## W2SSe3 (P21/m)
PET-OMat-S+D3(BJ) (machine-learned potential) results
enthalpy of formation: -0.7 eV per atom

## delafossite copper indium oxide (R-3m, #166), uniaxial strain ∥ [0001]: -1%
PBE results
minimum optical phonon frequency ω_min at the Γ point (imaginary modes negative): 121.6 1/cm

## Zn₂InGaO₅ (P6₃/mmc, #194), biaxial ε∥ = +3%, (0001) plane
PBEsol results
hole effective mass (harmonic mean over directions): 2.895 mₑ
strain-induced change in total energy: 15.27 meV atom⁻¹
half-trace of the in-plane stress tensor (compression negative): 6.694 GPa

## W₆RhPt (P4/mmm, #123)
PBEsol results
enthalpy of formation: 0.0 eV per atom

## Sn3As4 (Fd-3m)
LAK results
remark: doubtful: it includes the strain energy of another functional's geometry
enthalpy of formation: 0.2 eV per atom

## ZnMnO₂ (P4mm, #99)
rev-vdW-DF2 results
enthalpy of formation: -1.2 eV per atom

## CSi2N4 (P21/m)
PET-OMAD-S (machine-learned potential) results
minimum optical phonon frequency ω_min at the Γ point (imaginary modes negative): 124.9 1/cm

## InGa₂Al₂P₅ (Imm2, #44), biaxial ε∥ = -2.4%, (010) plane
LDA results
volume: 20 A^3/atom

## BaCaZr₂O₆ (Fm-3m, #225)
PBE results
CBM effective mass: 0.51 mₑ

## Sr₂V₂Ir₄Ge₃ (Cmcm, #63)
PBE results
net magnetization: 0.0 μB per atom

## BaSrHfPbO6 (F-43m)
SevenNet-l3i5 (machine-learned potential) results
enthalpy of formation: -2.5 eV per atom

## Pt₃SSe₅ (R3, #146), biaxial ε∥ = -1.5%, (0001) plane
PBE+D3(BJ) results
a: 6.377 Å
cell parameter along the c axis: 14.78 Å
mass density: 9.689 g/cm³
average nearest-neighbour interatomic distance: 2.463 Å
shortest Pt–neighbor distance in the first coordination shell: 2.408 Å
longest Pt–X distance (X = first-shell neighbor): 2.517 Å

## B2 potassium iodide, biaxial ε∥ = +2.4%, (110) plane
PBEsol results
CBM effective mass: 0.28 mₑ
expt.: unstrained KI (Fm-3m): electron mass 0.4 m_e (band mass, cyclotron resonance)

## InAl₂P₃ (I-4m2, #119)
GLLB-SC results
theoretical minimum direct band gap: 2.917 eV

## 10H-zinc monosulfide (P6₃mc, #186), uniaxial strain ∥ [1-100]: -3%
PBEsol results
CBM effective mass: 0.17 mₑ
expt.: unstrained ZnS (hexagonal (C6v)): electron mass 0.28 m_e (single crystal)

## InC (P6₃/mmc, #194)
CHGNet 0.3.0 (machine-learned potential) results
remark: without LO-TO splitting
top zone-centre optical mode: 439 1/cm

## zincblende cadmium monosulfide, biaxial ε∥ = -1.5%, (110) plane
GW (G0W0@PBE) results
theoretical minimum direct band gap: 1.912 eV
expt.: unstrained CdS (sphalerite, F-43m): band gap 2.42 eV (298 K)

## NbP (niobium monophosphide) (P-6m2, #187)
r2SCAN results
density of states N(E) averaged over approximately EF ± 0.2 eV: 0.233 states/eV per atom
mean magnitude of the group velocity on the Fermi surface: 3.400 10⁵ m/s

## GaAs (gallium monoarsenide)
PBE0@PBE results
theoretical band gap Eg: 1.5 eV
expt.: band gap 1.42 eV (zincblende, 298 K)

## FeCo2Ni (P4/mmm), +2% uniaxial strain along [100], other dimensions held
PBE results
net magnetization: 1.6 μB per atom

## SnGeSSe3 (P3m1)
revPBE+D3(BJ) results
remark: doubtful: it relaxed to a cell whose proportions differ from the given one's by over 8%
enthalpy of formation: -0.4 eV per atom

## w-BN (P63mc), -0.75% biaxial strain in the (0001) plane
GFN1-xTB (tight binding) results
remark: without LO-TO splitting
top zone-centre optical mode: 1047 1/cm
expt.: unstrained BN (hexagonal, AA' stacking, P63/mmc): highest zone-centre phonon 1367 cm⁻¹ (infrared spectroscopy)

## ZrV₂SSe₅ (P3m1, #156), biaxial ε∥ = -3.6%, (0001) plane
PBE+D3(BJ) results
net magnetization: 0.1 μB per atom

## rocksalt zinc monoxide (Fm-3m, #225)
WC results
volume: 10 A^3/atom
expt.: ZnO (P63mc): volume 11.80 Å³/atom (diffraction)